{"compound": "Li3LaBi2", "space_group": "C2/m, #12", "method": "MACE-MPA-0 (machine-learned potential)", "cell volume per atom [Å³/atom]": 24.5, "measured": "Li3LaBi2 (P-3m1): volume = 24.06 Å³/atom (200 K, diffraction)"}
{"compound": "BaO2", "space_group": "Immm, #71", "method": "DFT-HSE06", "cell volume per atom [Å³/atom]": 18.3, "measured": "BaO2 (I4/mmm): volume = 16.52 Å³/atom (diffraction)"}
{"compound": "Ru4CoNi3Al8", "space_group": "I4/mmm, #139", "method": "DFT-r2SCAN", "cell volume per atom [Å³/atom]": 12.5}
{"compound": "Ba2OsRhO6", "space_group": "R-3, #148", "method": "OFR2", "cell volume per atom [Å³/atom]": 13.0}
{"compound": "Zr2Ag3PdSn2", "space_group": "Pn-3m, #224", "method": "DFT-PBEsol", "cell volume per atom [Å³/atom]": 18.7}
{"compound": "FrAgSnCl6", "space_group": "P312", "method": "r2SCAN+SOC", "cell volume per atom [Å³/atom]": 35.5}
{"compound": "BeZn3S4", "space_group": "P-43m", "method": "PET-MAD-S 1.6 (machine-learned potential)", "cell volume per atom [Å³/atom]": 18.2}
{"compound": "ScTiIr", "space_group": "P-62m, #189", "method": "DFT-PBEsol", "cell volume per atom [Å³/atom]": 17.6}